DFT results

NbReS4 [P-1, #2], 2D form, 1-layer slab; MVS; calculated lowest direct bandgap 0.395 eV [experimental value: NbReS4 (alloy, P-6m2): optical gap 1.03 eV (1 layer, FTIR absorption onset)]
HfCrAl4 [Pmma], Sc substituting for Hf, 25% Sc; PBEsol+DMFT; largest paramagnetic-state d-shell local moment at long times 1.408 Bohr magnetons; largest equal-time local magnetic moment of any d shell 2.354 Bohr magnetons
Sc4BBr3Cl2 [C2/m], (010) surface, 7.2 Å film; TM; average DOS within approximately ±0.2 eV of the Fermi level 0.613 states/eV per atom
Hf3Pd4Ge2Si2 [C2/m], neutral Pd vacancy, 33-atom cell, from the pure elements; OFR2 (remark: doubtful: it includes the strain energy of another functional's geometry); defect formation energy 1.88 eV
TiZn6 [R-3m, #166], neutral zinc vacancy defect (next to 1 Ti and 10 Zn), 28-site supercell; r2SCAN; mean outward displacement of first-shell atoms from the defect site 0.035 Å; largest atomic shift in the host crystal 0.239 Å
ordered Sr0.75Ca0.25O [Cmmm, #65], phosphorus substituting for oxygen (next to 2 Ca and 4 Sr), 1 out of 16; WC; total magnetic moment per cell 1 Bohr magnetons; maximum site-projected spin moment 0.554 Bohr magnetons
CrAsSe [P213, #198], (001)-oriented surface, 12.1 Å thin film; HSE12 (remark: doubtful: the run may have ended in a false, metastable or unconverged electronic or spin state); ionization energy 5.55 eV
RaB2SnO6 [R-3, #148], neutral boron self-interstitial, 40-site supercell; r2SCAN; largest atomic shift in the host crystal 0.335 Å
Tl2O [R-3m, #166], neutral thallium vacancy defect (site 2 of 2), 24-site supercell; LDA+U (remark: doubtful: the moment doesn't fit the electron count, so bands are partly filled on this k-mesh); calculated largest energy gap near the Fermi level 0.319 eV; calculated HOMO-LUMO energy gap ΔE_HL 0.000 eV
TaPt4 [C2/m, #12], neutral tantalum vacancy defect, 30-site supercell; r2SCAN; mean outward displacement of first-shell atoms from the defect site 0.003 Å; largest atomic shift in the host crystal 0.078 Å
La2CuAl6Si4 [R-3m, #166]; HSEsol; average DOS within approximately ±0.4 eV of the Fermi level 0.228 states/eV per atom
Sc4CSeS2 [Cmmm]; PBEsol; volume 16.5 Å³/atom
LaNi2Ga [P63/mmc], (10-10) surface, 10.8 Å film; PBEsol; surface energy γ 1.76 J/m²
La2YSb2 [P4/mbm, #127]; PET-OMAD-S (machine-learned potential); bulk elastic modulus 56 GPa
Mg5Sc3 [Cmmm, #65], manganese substituting for scandium (14-fold site), 1 out of 12; PBEsol+DMFT; largest paramagnetic-state d-shell local moment at long times 3.607 Bohr magnetons; largest equal-time local magnetic moment of any d shell 3.696 Bohr magnetons
HfFe4Ge2 [P42/mnm, #136]; PBEsol+DMFT; largest paramagnetic-state d-shell local moment at long times 1.256 Bohr magnetons; largest equal-time local magnetic moment of any d shell 2.115 Bohr magnetons